First-principles data

| formula | space group | case | theory | remark | result | experimental value |
|---|---|---|---|---|---|---|
| monoclinic Pr2BC | No. 12 | - | r2SCAN+rVV10 | - | calculated density 5.63 g/cm³; formation energy with respect to competing phases -12 meV/atom; total DOS at the Fermi energy 0.61 per eV per atom | - |
| Sc5N3S3 | Cm | - | HSE06 hybrid DFT | - | theoretical E_g 1.53 eV | - |
| monoclinic BaMgSi | No. 11 | - | r2SCAN meta-GGA | - | volume 28.5 Å^3/atom | BaMgSi (P4/nmm): volume = 27.88 Å³/atom (diffraction) |
| hexagonal potassium bismuthide | No. 194 | - | r2SCAN meta-GGA | - | calculated density 2.99 g/cm³; cohesive energy of the solid 1.72 eV per atom | density = 2.98 g/cm³ (hexagonal, calculated density) |
| trigonal rubidium hexafluorostannate (Rb2SnF6) | No. 164 | - | r2SCAN meta-GGA | - | elastic shear modulus 15 GPa; elastic modulus (E) 38 GPa | - |
| δ-potassium hexafluoroaluminate | - | - | r2SCAN+rVV10 | - | volume 15.3 Å^3/atom | - |
| orthorhombic Ti3Co5Al3 | No. 44 | - | GGA-PBE | - | formation enthalpy -0.56 eV per atom | - |
| TaMoTe4 | Pmma | - | r2SCAN+rVV10 | - | calculated density 8.30 g/cm³; formation energy with respect to competing phases 21 meV/atom; cohesive energy of the solid 4.41 eV per atom; total DOS at the Fermi energy 0.50 per eV per atom | - |
| orthorhombic SrLaTi2O6 | No. 44 | - | r2SCAN+U | - | formation enthalpy -3.51 eV per atom | - |
| cubic RuSeS | No. 198 | - | r2SCAN+rVV10 | - | net spin moment 0.00 μ_B/atom | - |
| tetragonal U2Mn3FeGe4 | No. 129 | - | r2SCAN meta-GGA | the magnetic order is undecided | maximum local moment m_max 3.59 μB; volume magnetization μ_0M 0.56 T; spin polarization ratio at the Fermi energy (absolute value) 33 %; magnetic energy difference ΔE = E_other − E_FM (lowest-energy other order) -62 meV per magnetic atom | - |
| BaSrSnO4 | P4/nmm | - | r2SCAN meta-GGA | - | calculated density 6.18 g/cm³; formation energy with respect to competing phases 6 meV/atom; cohesive energy of the solid 5.26 eV per atom | - |
| cubic strontium molybdate (SrMoO4) | No. 216 | - | HSE06 hybrid DFT | - | theoretical E_g 6.11 eV | - |
| cubic Ce3Co3As4 | No. 220 | - | GGA-PBE | - | volume 18.5 Å^3/atom | - |
| Cs3ScCl6 | Fm-3m | - | GGA-PBE | - | calculated density 2.82 g/cm³; formation energy with respect to competing phases 38 meV/atom; cohesive energy of the solid 3.60 eV per atom | - |
| tetragonal Mn4Rh5As | No. 83 | - | r2SCAN meta-GGA | - | calculated density 9.56 g/cm³; cohesive energy of the solid 4.77 eV per atom; total DOS at the Fermi energy 0.331 per eV per atom | - |
| monoclinic ordered Na0.75Li1.25FeO3 | No. 12 | - | r2SCAN+U | - | net spin moment 0.00 μ_B/atom | - |
| orthorhombic ScW2Re2B5 | No. 63 | - | r2SCAN meta-GGA | - | net spin moment 0.00 μ_B/atom | - |
| rhombohedral LuCu2Al | No. 166 | - | r2SCAN meta-GGA | - | volume 15.8 Å^3/atom | - |
| rhombohedral NaMnFeH7 | No. 160 | - | GGA-PBE | - | volume 9.4 Å^3/atom | - |
| tetragonal potassium orthovanadate (K3VO4) | No. 121 | - | r2SCAN meta-GGA | - | calculated density 2.61 g/cm³; formation energy with respect to competing phases 57 meV/atom; cohesive energy of the solid 4.64 eV per atom | - |
| tetragonal Rb2MnF5 | No. 123 | - | r2SCAN meta-GGA | - | calculated density 3.53 g/cm³; formation energy with respect to competing phases -13 meV/atom; cohesive energy of the solid 4.16 eV per atom | - |
| monoclinic Sr4MnO5 | No. 11 | - | r2SCAN+U | - | volume 15.9 Å^3/atom | - |
| trigonal Zn3In2S6 | No. 156 | - | r2SCAN+rVV10 | - | calculated density 4.38 g/cm³; formation energy with respect to competing phases 78 meV/atom; cohesive energy of the solid 3.43 eV per atom | Zn3In2S6 (hexagonal): density = 4.23 g/cm³ |
| hexagonal RbFeSiO4 | No. 173 | - | GGA-PBE | - | volume 16.7 Å^3/atom | - |
| tetragonal K2NaMnH5 | No. 140 | - | r2SCAN meta-GGA | - | net spin moment 0.00 μ_B/atom | - |
| trigonal Zr2NH | No. 156 | - | GGA-PBE | - | calculated density 6.50 g/cm³; formation energy with respect to competing phases -44 meV/atom; cohesive energy of the solid 6.15 eV per atom; total DOS at the Fermi energy 0.21 per eV per atom | - |
| monoclinic Eu2SiO3S | No. 12 | - | r2SCAN+U, with Eu²⁺ and U = 5 eV | - | lowest empty 4f level in r2SCAN+U 12.2 eV; highest filled 4f level in r2SCAN+U 1.6 eV | - |
| YCo3Si2 | Imma | no spin | r2SCAN meta-GGA | - | volume 13.3 Å^3/atom | - |
| Li3Pd | Fm-3m | compare: elements | GGA-PBEsol | - | volume V from the PBE functional revised for solids (PBEsol) 14.19 Å^3/atom; formation energy calculated with the PBEsol functional -0.253 eV per atom | volume = 14.80 Å³/atom (diffraction) |
| monoclinic WTe2Cl4 | No. 8 | - | r2SCAN+D4 | - | calculated density 4.64 g/cm³; formation energy with respect to competing phases 88 meV/atom | - |
| orthorhombic CsNiClF2 | No. 40 | - | r2SCAN+U+rVV10 | - | volume 21.0 Å^3/atom | - |